KBC4N4 (I41/a): calculated and measured properties

Lattice constant c
- calculated, r2SCAN meta-GGA: 14.19 Å
- lab: 14.21 Å (single crystal, single-crystal X-ray diffraction)

Density
- calculated, r2SCAN+rVV10: 1.55 g/cm³
- calculated, r2SCAN meta-GGA: 1.48 g/cm³
- lab: 1.479 g/cm³ (tetragonal, calculated from X-ray cell)

Lattice constant a
- calculated, r2SCAN meta-GGA: 6.993 Å
- lab: 6.976 Å (tetragonal)